DFT results

Q: What does revPBE give for HfO4Zr in P-4m2?
A: The calculated minimum direct energy gap is 4.418 eV.

Q: What does r2SCAN give for vacancy-ordered double perovskite Cl6Rb2Sn (+3% uniaxial strain along [110]) (remark: without LO-TO splitting)?
A: The highest Γ-point phonon frequency is 309 cm⁻¹.
Measurements on Cl6Rb2Sn (Fm-3m) find a highest zone-centre phonon of 318 cm⁻¹ (at room temperature, by Raman spectroscopy, on small crystals).

Q: What does PBEsol give for Ti3VO8 in Cm (+2% biaxial strain in the (001) plane)?
A: The volume per atom is 11.9 Å^3/atom.

Q: What does PBE+U give for SrCeO3 in P3m1?
A: The hole effective mass mh* harmonically averaged over directions is 3.475 m_0, the GH is 27.29 GPa, the Young's modulus E in the Hill approximation is 75.23 GPa, the elastic stiffness c11 is 173.9 GPa and the elastic stiffness c12 is 123.8 GPa.

Q: What does PBE give for Ge3Pt3RuSi in Pm?
A: The calculated energy gap is 0.00 eV.

Q: What does optB88-vdW give for CsCl-type MgPd in Pm-3m?
A: The D(E) averaged from about 0.2 eV below to about 0.2 eV above EF is 0.408 states/eV per atom.

Task: estimate the SCAN result for InN2Sc in P3m1 (+3.6% biaxial strain in the (0001) plane).
Answer: calculated minimum direct energy gap 1.312 eV

Q: What does r2SCAN give for GeH2O4Pb in I-42d (at 6 GPa)?
A: The hole effective mass mh* harmonically averaged over directions is 1.784 m_0.